Calculated properties

crystal  symmetry  case  experimental value  method  remark  result
Nb5Ni  #65  -2% equibiaxial strain in (001)  unstrained Nb5Ni (Fd-3m): volume 16.44 Å³/atom (diffraction)  PBEsol  -  V/N 16.0 Å3/atom
Nb7Pt  #123  -  -  PBEsol  without LO-TO splitting  highest optical phonon frequency at Γ 249 cm^-1
RaMg2TeS2  Immm  -  -  PBEsol  -  electron effective mass 0.34 m_e
MoRu3  #194  -  -  r2SCAN  -  ab-plane electron-phonon resistivity at 300 K 29.80 uOhm cm; phonon-limited electrical resistivity ρc at 300 K 15.27 uOhm cm; total EPC strength λ 0.783; electronic mean free path ℓ at 300 K 3.701 nm
Hf2CuGa  #225  -  -  r2SCAN  doubtful  ⟨vF⟩ 3.147 10⁵ m/s
Y2SiC2N6  C2/m  -  -  PET-OMat-S (machine-learned potential)  -  ΔEf -0.72 eV/atom
TiCoGe  #189  +3.6% equibiaxial strain in (0001), other strain components zero  -  r2SCAN  doubtful: the cells may be in different spin or electronic states, so their differences needn't come from the stated change  magnetization M 0.45 μB per atom
Ba2ZnSi  #160  keeping the Ba2AuSi lattice  -  LDA  -  near-Fermi-level density of states (DOS, window half-width ≈ 0.2 eV) 0.727 states/eV per atom; ⟨vF⟩ 2.724 10⁵ m/s
CsCdSb  #194  -  -  PBEsol  -  G_VRH 14.13 GPa; E_Hill 35.13 GPa; C11 60.71 GPa; C12 24.71 GPa; C13 7.66 GPa; C33 27.18 GPa
ordered Ge0.1Sn0.9  #160  +1.5% equibiaxial strain in (0001)  -  PBEsol  without LO-TO splitting  highest optical phonon frequency at Γ 204 cm^-1
ordered ZnSnAs0.5Sb0.5Bi  #1  -  -  r2SCAN  -  near-Fermi-level density of states (DOS, window half-width ≈ 0.4 eV) 0.060 states/eV per atom; maximum zone-centre phonon frequency ω_max of the modelled cell 226.0 cm^-1; Zn2Sn2AsSb3–Zn2Sn2AsBi3 mixing energy (C2 endmembers as reference) -0.538 meV/atom
CoPt2Ni  #2  -  -  PBEsol  -  computed band gap 0.00 eV